Calculations on MgPdO3 (R-3) with MACE-MPA-0 (machine-learned potential) yield a volume per atom of 10.9 A^3/atom. As measured, Ta3Au (Pm-3n) has a volume of 17.78 Å³/atom (diffraction). Calculations on A15 Ta3Au with GGA-PBEsol yield a volume per atom of 17.3 A^3/atom. With mBEEF, we obtain for La5Pd2Au (I4/mcm) a near-Fermi-level density of states (DOS, window half-width ≈ 0.4 eV) of 1.070 states/eV per atom. Calculations on Hf3S2Se2Te2 (C2) with HSE06+D3 yield an average spacing between neighboring layers of 6.604 Å. Calculations on Ag2SnS2Se (Cmc21) with r2SCAN+D3(BJ) yield a calculated direct gap E_g,dir of 0.467 eV. Calculations on a nanosheet of Sn3S4Se2 (R3) (1 layer) with GW (G₀W₀@r2SCAN) yield a calculated direct gap E_g,dir of 3.264 eV. Calculations on a substitutional In impurity at the Cd site (site 2 of 2) in MgCd2Hg2Te5 (Cm) (1 in 6) with r²SCAN yield an a-axis length of 15.38 Å, a b-axis lattice constant of 4.665 Å, a c-axis length of 11.35 Å, a mean dopant-site bond length (CN = 4) of 2.859 Å and a relative change in mean atomic volume of 1.214 %. Calculations on Ba6TiO8 (Fm-3m) with HSE06+BSE yield a n(589 nm) with excitonic effects of 2.103. As measured, NiWO4 (P2/c) has a band gap of 2.97 eV (wolframite). With r2SCAN+rVV10, we obtain for wolframite-type nickel tungstate (remark: not the ground state) a calculated max. energy gap near E_F of 1.671 eV and a calculated energy gap between occupied and unoccupied states of 1.671 eV. With HISS, we obtain for the (10-11) surface of KSnF3 (R-3) (16.0 Å film) a calculated band gap E_g of 5.05 eV. Calculations on In substituting for Pd in RhPd3As8 (R-3) (1 in 6) with HSE yield a substitutional energy of 1.81 eV. Calculations on a (11-20) slab of NiSn (about 14 Å thick, with Al for the outermost Sn) with LDA yield a work function of 4.32 eV. With TM, we obtain for a (100)-oriented Ta2InSe2S2 surface (Imm2) (8.5 Å film) (remark: doubtful: it includes the strain energy of another functional's geometry) a surface energy of 1.11 J m⁻². Calculations on MnCr2O8 (P-3) with HSE (remark: doubtful: it includes the strain energy of another functional's geometry) yield a heat of formation of -1.33 eV/atom. Calculations on a substitutional Cl impurity at the Se site (site 1 of 2) in Hf5S8Se2 (P3m1) (1 in 6) with r2SCAN+D3(BJ) (remark: doubtful: the moment doesn't fit the electron count, so bands are partly filled on this k-mesh) yield a net spin magnetic moment per cell of 0.552 Bohr magnetons and a highest spin magnetic moment among all atomic sites of 0.081 Bohr magnetons. With LDA, we obtain for a neutral Ba-site vacancy in Ba2Ag3Al4Sn (P-4m2) (30-atom cell, from the pure elements) (remark: doubtful: it includes the strain energy of another functional's geometry) an energy of formation of 3.81 eV.